DFT results

Formula & Space group & System & Functional & Remark & Result & experimental value \\
\hline
Mg2C3 & Pnnm & - & HSE06 & - & theoretical smallest direct gap 3.546 eV; hole mass (harmonic mean over directions) 1.171 m_e & - \\
orthorhombic CaFeSi$_2$ & Cmcm & - & PBEsol & - & lattice constant a 4.166 Å; lattice constant b 16.38 Å; lattice constant c 3.900 Å; density 3.796 g/cm³; mean distance to the nearest neighbour 2.453 Å; shortest distance from Fe to its first shell of neighbours 2.255 Å & - \\
tetragonal KAu$_2$P & I$\bar{4}$2d & (001) in-plane biaxial strain of -1.5% & MACE-MPA-0 (machine-learned potential) & doubtful & energy relative to the unstrained cell 0.608 meV/atom; mean in-plane stress, positive in tension -0.211 GPa & - \\
cubic CdAuSn & F$\bar{4}$3m & - & RPA@r2SCAN & - & formation energy -0.2 eV/atom & - \\
1T-PdSe2 & P-3m1 & -1.2% uniaxial strain along [0001] & HSE06 & - & theoretical band gap 0.0 eV & unstrained PdSe2 (layered pentagonal, Pbca): band gap = 0.5 eV (optical transmission and reflection) \\
Bi4SeSTe4 & C2/m & C2/m order with 100% unlike pairs & TASK & - & theoretical band gap 1.2 eV & - \\
Ca2Cu2Zn & Immm & - & r²SCAN & - & formation energy -0.2 eV/atom & - \\
Cs2PdO2 & Immm & - & SevenNet-l3i5+D3(BJ) (machine-learned potential) & - & formation energy -0.9 eV/atom & - \\
triclinic C$_{11}$H$_8$BrN$_3$O & P$\bar{1}$ & external pressure of 4 GPa & LDA & doubtful & mean electron effective mass 2.29 m_e & - \\
orthorhombic bismuth & Pnma & - & PBEsol & - & density of states within about 0.4 eV of the Fermi level 0.486 states/eV per atom & - \\
tetragonal calcium titanate perovskite & - & (001) in-plane biaxial strain of -3% & r²SCAN & - & lattice constant a 5.211 Å; lattice constant c 7.955 Å; density 4.179 g/cm³; mean distance to the nearest neighbour 2.023 Å; shortest distance from Ti to its first shell of neighbours 1.906 Å; longest distance from Ti to its first shell of neighbours 1.989 Å & unstrained CaTiO3 (perovskite, Pnma): density = 4 g/cm³ (approximate); unstrained CaTiO3 (tetragonal, I4/mcm): a = 5.498, c = 7.783 Å (high-temperature phase, between 1498 and 1634 K) \\
B2 Fe3 U1 & P6/mmm, No. 191 & +4.5% biaxial strain in the (0001) plane, other dimensions held & CHGNet 0.3.0 (machine-learned potential) & without LO-TO splitting & highest zone-center phonon frequency 355 cm-1 & - \\
trigonal Sb$_2$SSe$_2$ & P$\bar{3}$m1 & - & r2SCAN+D3(BJ) & - & theoretical band gap 0.2 eV & Sb2SSe2 (alloy, Pnma): band gap = 1.25 eV (nanostructure, optical absorption) \\
cubic cesium hexafluoroscandate & Fm$\bar{3}$m & - & PBE0 & - & theoretical smallest direct gap 9.094 eV & - \\
ZrRuFeSn & P-43m & - & BLYP & - & theoretical band gap 0.0 eV & - \\
antiperovskite Ba3SnO & Pm-3m & at 2 GPa & PBEsol+D3(BJ) & - & volume 29 Å³/atom & Ba3SnO (Pm-3m) at ambient pressure: volume = 32.34 Å³/atom (diffraction) \\